DFT results

(112̄0)-oriented FeCoNi surface [P3m1], t_film = 3.7 Å; LDA; work function: 4.38 eV
(110)-oriented B1 ScS surface, t_film = 14.6 Å; BLYP; work function: 2.54 eV
1T-PtSSe, two-dimensional crystal, 3-layer; PBE+D3(BJ) (remark: doubtful); work function: 5.61 eV
Hf4Se3STe4, sheet; PBEsol (remark: doubtful); work function: 4.84 eV
(112̄0)-oriented RhPt surface [R3̄m], t_film = 9.5 Å; RPBE; work function: 4.81 eV
(010)-oriented FeB-type HfSi surface, t_film = 9.4 Å; PW91; work function: 3.60 eV
(001)-oriented ThB₁₂ surface [Fm3̄m], t_film = 7.6 Å; r2SCAN+SOC; work function: 4.98 eV
(100)-oriented NbAs₂ surface [C2/m], t_film = 4.1 Å; rSCAN; work function: 5.18 eV
Ag, (111)-oriented film, thickness of about 12 Å, with substitution of the outermost Ag by Au; r²SCAN; work function: 4.98 eV
Nb2CS2, P substituting for S in a sheet, 12.5% P; r²SCAN (remark: doubtful); work function: 6.00 eV
(010)-oriented FeCoB₂ surface [Pmc2₁], t_film = 3.9 Å; PBEsol; work function: 4.73 eV
(010)-oriented VNbS₄ surface [Cmmm], t_film = 12.4 Å; PBEsol; work function: 5.36 eV
(112̄0)-oriented Si₂CGe surface [R3m], t_film = 7.1 Å; PBEsol+D3(BJ); work function: 4.70 eV
MgHf2N3I [P4/mmm], (110) surface, 9.0 Å film; PBE; work function: 4.51 eV
(001)-oriented C11b WSi₂ surface, t_film = 11.8 Å; r²SCAN; work function: 4.61 eV; vs measured: WSi2 (I4/mmm): work function 4.7 eV (approximate mid-value of reported values)
NbSe₂ [P6₃/mmc], two-dimensional crystal, 1-layer; PBE+D3(BJ); work function: 5.50 eV; vs measured: NbSe2 (P63/mmc): work function 5.9 eV